Simulation summary

According to PET-OMat-S (machine-learned potential), rhombohedral Co3InPbS2 (R-3m) has a shear modulus (Hill average) of 47.65 GPa, a Young's modulus (Hill average) of 119.2 GPa, an elastic constant C11 of 140.4 GPa, an elastic constant C12 of 46.64 GPa, an elastic constant C13 of 44.55 GPa and an elastic constant C33 of 168.5 GPa.
At the optB88-vdW level, InP shows a shear modulus (Hill average) of 30.20 GPa, a Young's modulus (Hill average) of 77.55 GPa, an elastic constant C11 of 85.98 GPa, an elastic constant C12 of 46.84 GPa and an elastic constant C44 of 40.39 GPa. In the lab, InP (F-43m) shows a shear modulus of 34.3 GPa (isotropic average of measured elastic constants), a Young's modulus of 95 GPa (polycrystal), a C11 of 102.2 GPa (zinc blende, 300 K), a C12 of 57.6 GPa (cubic ZnS structure) and a C44 of 44.2 GPa (zinc-blende, single crystal, 298 K, average of three measurements, ultrasound velocity).
According to PBEsol, cubic double perovskite Sr2GaTaO6 has a shear modulus (Hill average) of 97.48 GPa, a Young's modulus (Hill average) of 247.2 GPa, an elastic constant C11 of 297.8 GPa, an elastic constant C12 of 117.0 GPa and an elastic constant C44 of 102.5 GPa.
At the PBE level, tetragonal BaSrOSe (P4/mmm) shows a shear modulus (Hill average) of 30.53 GPa, a Young's modulus (Hill average) of 75.43 GPa, an elastic constant C11 of 98.32 GPa, an elastic constant C12 of 37.43 GPa and an elastic constant C13 of 18.80 GPa.